1. ScInCrF6 [C2], (100) surface, 11.6 Å film: TASK net magnetic moment 0.44 μB/atom
2. PtIrBaS2O4 [C2]: DFT-PBEsol (remark: doubtful) formation energy -0.95 eV/atom
3. WTiHf4 [Amm2]: r²SCAN-L formation energy 0.11 eV/atom
4. Hf4Te3Se [C2]: mBEEF formation energy -0.77 eV/atom
5. Au5Ag4Al [P4/mmm]: r²SCAN+rVV10 calculated band gap 0.00 eV
6. ScGe2TaO8 [I-4m2]: DFT-PBEsol bulk modulus 213 GPa
7. Ni6ScGe4 [P-6m2], indium substituting for germanium (9-fold site), 1 in 12: r²SCAN+SOC (remark: doubtful: the average over energy may be far from the value at the Fermi level itself, and can even change the other way) density of states within about 0.4 eV of the Fermi level 0.489 states/eV per atom
8. NbSe2 [P63/mmc], germanium substituting for selenium (site 2 of 2), 1 in 32: SevenNet-0 (machine-learned potential) (remark: doubtful: it includes the strain energy of another functional's geometry) substitution energy 1.46 eV
9. Ni2ZnSe4 [I41/amd]: PBEsol+DMFT largest lasting moment of a d shell in the paramagnet 0.258 μB, largest instantaneous moment of a d shell 1.122 μB
10. NiCo2V [R-3m], (0001) face, 17.9 Å film: DFT-r2SCAN (remark: doubtful) net magnetic moment 0.27 μB/atom
11. Ca2SrNSb [P4/mmm]: vdW-DF2 volume 26.0 Å³/atom
12. rock-salt CrN, magnesium substituting for chromium, 1 in 16: PBEsol+DMFT (remark: not the ground state) largest lasting moment of a d shell in the paramagnet 2.591 μB, largest instantaneous moment of a d shell 2.866 μB
13. Ir2PtNiAl4 [P4mm], (110) surface, 4.2 Å film: DFT-PBEsol density of states within about 0.2 eV of the Fermi level 0.607 states/eV per atom
14. SrGe2As2, 2D sheet: DFT-r2SCAN ionization energy 4.58 eV
15. LiPd2 [Fd-3m], Au substituting for Li, 1 in 8: DFT-r2SCAN substitution energy 1.02 eV
16. NbHg2F6 [P-31m], (10-10) face, 4.3 Å film: DFT-r2SCAN density of states within about 0.2 eV of the Fermi level 0.540 states/eV per atom
17. CuNi2Ru [R3m]: DFT-PBEsol lowest optical phonon at the zone centre (negative if imaginary) 94.90 cm⁻¹
18. Al6GaN3P4 [R3m], neutral gallium on the aluminum site (site 5 of 6), 42-atom cell, from the pure elements: DFT (LDA) (remark: doubtful: it includes the strain energy of another functional's geometry) formation energy 0.48 eV
19. BaCa3Ge2 [Pmc21], (110) surface, 8.6 Å film: r²SCAN+D3(BJ) surface energy 0.82 J/m2
20. tetradymite-type Sb2SeTe2, gallium substituting for antimony, 1 in 14: r²SCAN+D3(BJ) calculated widest gap near the Fermi level 0.525 eV, calculated gap between filled and empty levels 0.525 eV; vs measured: undoped Sb2SeTe2 (R-3m): band gap 0.34 eV (296 K, optical transmission)
21. Fr2HCl [R-3m], (10-10) face, 8.2 Å film: GAM (remark: doubtful: it includes the strain energy of another functional's geometry) surface energy 0.23 J/m2
22. In3Se2 [R-3m], (10-11) face, 7.0 Å film: DFT-HSE06 calculated band gap 0.00 eV
23. Pd4ScAs2 [P42/mnm], (001) face, 10.0 Å film: DFT-r2SCAN density of states within about 0.2 eV of the Fermi level 0.529 states/eV per atom
24. CoIr2Nb [P4/mmm], manganese substituting for cobalt, 1 in 8: DFT-HSE06 (remark: doubtful: it includes the strain energy of another functional's geometry) substitution energy -5.17 eV